Computed values

At the r²SCAN level, an isolated sheet of SSeZr shows an ionization potential (IP) of 6.9 eV.
According to PBE+U, Cr2MgO8Si2 (space group P-3c1) has a lattice constant a of 5.017 Å and a cell length c of 15.02 Å.
According to PBE, CoAg (space group P-6m2) (-2% uniaxial strain along [11-20]) has a lattice constant a of 2.715 Å, a cell length c of 4.614 Å, a theoretical density of 9.546 g/cm3, a mean nearest-neighbor separation of 2.655 Å, a distance from cobalt to the closest atom in its first coordination shell of 2.655 Å and a longest Co–neighbour distance in the first coordination sphere of 2.787 Å.
At the revPBE level, ordered ReVS3.5Se0.5 (space group Pm) (remark: doubtful: it includes the strain energy of another functional's geometry) shows a formation energy per atom of -0.5 eV/atom.
According to rigid-ion Morse (force field), ordered Mg0.5Zn0.5O (space group Cm) (+0.5% equibiaxial strain in (010)) has a cell volume per atom of 12 Å3/atom.
At the revTPSS level, B5N6Sc (space group P-62m) (fixed AlB5N6 cell) (remark: doubtful) shows a hole eff. mass (directional harmonic avg.) of 1.892 m_e.
At the HSE06@PBE level, tin(IV) oxide (space group P3_121) shows a calculated direct gap E_g,dir of 3.265 eV. Experiment gives SnO2 (rutile, P42/mnm) a band gap of 3.8 eV (powder, UV-vis-NIR diffuse reflectance).
According to LDA+U, ordered Mg0.5Cd0.25Zn0.25O (space group Pm) has a calculated direct gap E_g,dir of 1.068 eV.
At the PBE level, rhodium aluminide (space group P-6m2) shows an electronic density of states near the Fermi level (within about 0.2 eV) of 0.709 states/eV per atom and a mean magnitude of the group velocity on the Fermi surface of 4.988 10⁵ m/s.
According to PBE, the Hf-Mo-Cr-Mn compound Hf9MoCr3Mn (space group P6_3/mmc) has a formation energy per atom of 0.0 eV/atom.
According to PBEsol, Sn2Ge3SiN8 (space group Cm) has a distance from nitrogen to the closest atom in its first coordination shell of 1.893 Å and a longest N–neighbour distance in the first coordination sphere of 2.134 Å.
At the PET-MAD-S 1.6 (machine-learned potential) level, barium metatitanate (space group Amm2) (-1.6% equibiaxial strain in (001)) shows an E_strain of 7.125 meV/atom and a mean in-plane stress (negative in compression) of -5.661 GPa.
At the rev-vdW-DF2 level, ordered GeS0.5Se0.5 (space group P2_1/m) (-2.4% uniaxial deformation along [100], cell otherwise fixed) shows a hole eff. mass (directional harmonic avg.) of 0.498 m_e, an E_strain of 1.906 meV/atom and a uniaxial stress σ (positive in tension) of -1.051 GPa.
According to MACE-MPA-0 (machine-learned potential), h-scandium(III) nitride (space group P6_3/mmc) (wurtzite-type initial configuration) has a cell volume per atom of 13 Å3/atom. Experimentally, ScN (Fm-3m) has a volume of 10.94 Å³/atom (diffraction).
According to rev-vdW-DF2, rocksalt germanium(II) selenide (space group Fm-3m) has a Debye temperature from elastic wave velocities of 330.7 K.
According to PET-MAD-S 1.6 (machine-learned potential), rutile germanium(IV) oxide (space group P4_2/mnm) (at 12 GPa) has a min. optical phonon freq. at Γ (imag. as negative) of 149.4 cm⁻¹.
At the PBEsol+D3(BJ) level, arsenous iodide (space group R-3) (under uniaxial strain of +1.6% in the [1-100] direction) (remark: doubtful) shows a hole eff. mass (directional harmonic avg.) of 1.196 m_e.
At the r²SCAN level, Na2OsBr6 (sodium osmium bromide) (space group Fm-3m) shows a total magnetic moment per atom of 0.2 μB per atom.
At the PBEsol level, ordered Ta0.5Nb0.5RuCo (space group Imm2) shows an electronic density of states near the Fermi level (within about 0.2 eV) of 1.338 states/eV per atom.
According to PBE, LaPtInSi2 (lanthanum platinum indium silicide) (space group Pmm2) (under uniaxial strain of -1% in the [100] direction) has a density of states at the Fermi level of 0.373 states/eV per atom, an E_strain of 0.403 meV/atom and a uniaxial stress σ (positive in tension) of -0.860 GPa.
According to PET-OMat-S (machine-learned potential), Pt3Cd4 (space group C2/m) (remark: without LO-TO splitting) has a highest phonon wavenumber at q = 0 (without LO–TO splitting) of 173 cm⁻¹.
According to r²SCAN, α-caesium tin iodide has a cell volume per atom of 49 Å3/atom. Experimentally, CsSnI3 (Pnma) has a volume of 43.59 Å³/atom (300 K, diffraction).
At the PBE level, LiMnPO4 (space group R-3) (remark: not the ground state) shows a theoretical density of 3.058 g/cm3, a mean nearest-neighbor separation of 1.668 Å, a lattice constant a of 5.032 Å, a cell length c of 23.30 Å and a shortest Mn–X distance (X any atom) of 2.110 Å. Measurements on LiMnPO4 (lithiophilite, Pnma) find a density of 3.5 g/cm³.
According to PBEsol, ordered Ga0.5Al0.5BN2 (space group Cm) has a min. optical phonon freq. at Γ (imag. as negative) of 188.5 cm⁻¹, a direction-averaged optical dielectric constant of 5.154 and a directionally averaged long-wavelength refractive index of 2.270.